{"compound": "monoclinic LiAuO2", "space_group": "C2/c", "method": "LAK", "calculated band-gap energy [eV]": 1.71}
{"compound": "monoclinic nickel(II) tungstate", "system": "spins ferromagnetic", "method": "HSE06", "calculated band-gap energy [eV]": 3.22, "measured": "NiWO4 (wolframite, P2/c): band gap 2.97 eV"}
{"compound": "ordered Cd0.5Zn0.5F2", "system": "ultrathin sheet, +1.2% uniaxial strain along a shortest lattice vector", "method": "HSE06@PBE", "calculated band-gap energy [eV]": 6.32}
{"compound": "hexagonal chromium disilicide", "system": "at 1.5 GPa", "method": "GW (G0W0@PBE)", "calculated band-gap energy [eV]": 0.50, "measured": "CrSi2 (C40 hexagonal, P6222) at ambient pressure: band gap 0.35 eV (indirect)"}
{"compound": "rhombohedral LiInTe2 (lithium indium ditelluride)", "space_group": "R-3m", "method": "PBE+SOC", "calculated band-gap energy [eV]": 0.00, "measured": "LiInTe2 (tetragonal, I-42d): band gap 1.5 eV (direct)"}
{"compound": "trigonal Ti3Mo3C4Si2", "space_group": "P3m1", "method": "PBEsol", "calculated band-gap energy [eV]": 0.00}
{"compound": "wurtzite SiGe", "space_group": "P63mc", "method": "LDA", "calculated band-gap energy [eV]": 0.33, "measured": "Si0.5Ge0.5 (alloy, amorphous): optical gap 1.43 eV (film, hydrogenated a-Si,Ge:H, about 50 at.% Ge, magnetron sputtered, Tauc plot)"}
{"compound": "rock-salt indium(II) telluride", "system": "-1% uniaxial strain along [001]", "method": "PW91", "calculated band-gap energy [eV]": 0.00, "measured": "unstrained InTe (I4/mcm): band gap 0.22 eV (polycrystal, optical absorption)"}
{"compound": "rhombohedral InAlO3", "space_group": "R32", "system": "+1% biaxial strain in the (0001) plane", "method": "GW (G0W0@PBE)", "calculated band-gap energy [eV]": 4.08}
{"compound": "GeSc2Se2Te2", "system": "ultrathin sheet, -0.5% biaxial strain in its plane", "method": "LDA", "calculated band-gap energy [eV]": 0.00}
{"compound": "ZrTiNbN3", "space_group": "Imm2", "system": "-0.75% uniaxial strain along [100]", "method": "PBE", "calculated band-gap energy [eV]": 0.00}
{"compound": "rhombohedral AgScF4", "space_group": "R-3m", "method": "PBE", "calculated band-gap energy [eV]": 2.50}
{"compound": "quartz (silicon dioxide)", "space_group": "P3221", "system": "-4.5% biaxial strain in the (0001) plane", "method": "HSEsol", "calculated band-gap energy [eV]": 7.82, "measured": "unstrained SiO2 (quartz, P3121): band gap 9.0 eV (approximate)"}
{"compound": "trigonal GST-225", "system": "+2% uniaxial strain along [11-20], other dimensions held", "method": "HSE06@PBE", "calculated band-gap energy [eV]": 0.52, "measured": "unstrained Ge2Sb2Te5 (hexagonal, P-3m1): optical gap 0.5 eV"}
{"compound": "tetragonal bismuthyl bromide", "space_group": "P4/nmm", "system": "+1.5% uniaxial strain along [100]", "method": "r²SCAN+D3(BJ)", "calculated band-gap energy [eV]": 2.49, "measured": "unstrained BiOBr (P4/nmm): band gap 2.6 eV (approximate value)"}
{"compound": "Pb2BiTaO6", "space_group": "Amm2", "system": "-0.75% biaxial strain in the (001) plane", "method": "PBEsol", "calculated band-gap energy [eV]": 1.43}